First-principles data

vdW-DF3-opt1 predicts that Zr3TiAs4 [P3m1] has a formation energy of -1.14 eV/atom.

PET-OMat-S (machine-learned potential) predicts that PtFe6Ni7 [P4/mmm] (at 3 GPa) has a volume of 11.4 Å³/atom.

HSE06@PBE gives Hf2N2O [C2/m] ((001) plane strained biaxially by -2%) a computed smallest direct gap of 3.316 eV.

HSE gives AlIrMgZr [F-43m] a computed band gap of 1.46 eV.

PBEsol+DMFT predicts that LiPtVZn [F-43m] has a largest lasting moment of a d shell in the paramagnet of 0.200 μB, a largest instantaneous moment of a d shell of 2.101 μB and a mass enhancement of the quasiparticles of 1.307.

r²SCAN predicts that AlBi2In5P4 [P3m1] has a volume of 28.6 Å³/atom.

GW (G0W0 from PBE) predicts that antimony selenide iodide (SbSeI) [P6_3mc] has a computed band gap of 1.63 eV. Measurements on SbSeI (Pnma) find a band gap of 1.66 eV.

WC predicts that Fe5Hf4Sc [P4/mmm] has a volume of 15.0 Å³/atom.

HSE predicts that Co4NiSi5 [P4/m] has a density of states within about 0.2 eV of the Fermi level of 0.169 states/eV per atom, a spin polarisation near the Fermi level of -21.38 % and a largest spin moment on one atom of 0.795 μB.

r²SCAN gives BaSiZn [P6_3/mmc] ((10-10) plane strained biaxially by +2.4%) a volume of 27.9 Å³/atom. In the lab, unstrained BaSiZn (P63/mmc) shows a volume of 26.90 Å³/atom (diffraction).

HSE predicts that Br6MgSn [R-3] has a computed band gap of 2.30 eV.

HSE predicts that NbO11PbTaV2 [R3m] ((0001) plane strained biaxially by -1%) has a computed band gap of 3.85 eV.

GGA-PBEsol gives GeK2PbSnTe4 [Cm] (remark: doubtful: two programs disagree under PBEsol) an extinction coefficient at 589 nm of 1.458.

HSE06@PBE predicts that ordered Mg0.25Zn0.75O [Pm] (-1.5% uniaxial deformation along [001]) has a computed band gap of 3.12 eV. Experimentally, Mg0.25Zn0.75O (alloy, wurtzite, P63mc) has a band gap of 3.8 eV (film, 300 K, optical absorption).

r2SCANh predicts that CdMg2S2Te [Cmc2_1] (+4.5% biaxial strain parallel to (001), zero out-of-plane strain) has a computed smallest direct gap of 2.912 eV.

HSE gives As2Ga2InN [P3m1] (remark: doubtful: it includes the strain energy of another functional's geometry) a formation energy of -0.02 eV/atom.